Simulation summary

Formula  Symmetry  System  Theory  Remark  Result  experiment
PbF2  Fm-3m  -  r2SCAN  -  single-crystal elastic constant C33 113 GPa; single-crystal elastic constant C44 23.1 GPa; single-crystal elastic constant C66 23.1 GPa  C44 = 24.54 GPa (fluorite, single crystal)
indium vanadate  Cmcm  -  r²SCANh  -  compression modulus 91 GPa  bulk modulus = 69 GPa (CrVO4-type)
zircon-type erbium orthovanadate  -  -  PBEsol, Reuss's bound at 300 K, on the crystal relaxed again in that  -  compression modulus 141 GPa  bulk modulus = 134 GPa (single crystal, single-crystal XRD in helium)
AgGaTe2  I-42d  -  vdW-DF2  without LO-TO splitting  highest-frequency Γ mode without LO–TO splitting 169 cm^-1  -
Ba2CuTeO6  C2/m  -  vdW-DF2  it relaxed far from the starting structure  volume per atom 16.0 A^3/atom  Ba2CuTeO6 (I4/m): volume = 13.50 Å³/atom (diffraction)
rock-salt cesium hydride  Fm-3m  -  PBEsol  -  formation energy from the elements -0.20 eV/atom  formation enthalpy = -50 kJ/mol (cubic)
2H-tin(IV) sulfide  P-3m1  -  r²SCANh  of the electrons alone, at long wavelengths  index of refraction 2.41; birefringence 0.594  refractive index = 2.16 (at 589 nm, least principal value), size of the birefringence = 0.69 (CdI2 type, single crystal, at 690 nm)
chromium diantimonide  Pnnm  -  vdW-DF3-opt2  -  P-wave velocity 4.40 km/s; transverse acoustic velocity 2.60 km/s; Debye temperature θ_D 301 K  Debye temperature = 290 K (marcasite/loellingite type, 90 K, calorimetric, maximum of the temperature-dependent Debye temperature)
Gd2CuO4  I4/mmm  -  r²SCANh  -  theoretical lowest direct bandgap 2.35 eV  -
cubic perovskite TlMnCl3  Pm-3m  -  r²SCAN+rVV10  -  theoretical band-gap energy 3.56 eV  -
tetragonal Heusler Rh2FeSn  -  -  PET-OMat (a learned potential that was trained on PBE), at its own relaxed structure and not DFT's  -  formation energy from the elements -0.28 eV/atom  -
strontium indate  Pnma  geometry optimized with r2SCAN  r²SCANh  -  theoretical band-gap energy 3.37 eV  band gap = 3.6 eV (tunnel structure)